We ran PW91 on a film with its surfaces parallel to the (111) planes of Co (thickness: approx. 14 Å) and found that its computed energy band gap is 0.00 eV.

We ran DFT-r2SCAN on A-Gd2O3 and found that its computed energy band gap is 4.15 eV. Measurements on Gd2O3 (Ia-3) find a band gap of 5.3 eV (approximate).

We ran HSE06@PBE on a (11-20) slab of hexagonal CaFCl (P63/mmc) (7.9 Å slab) and found that its computed energy band gap is 6.90 eV.

When tetragonal CaMoO4 (calcium molybdenum oxide) (I41/amd) is calculated with DFT-PBE, the computed energy band gap is 3.74 eV. Measurements on CaMoO4 (tetragonal scheelite, I41/a) find a band gap of 4.5 eV (single crystal, optical absorption).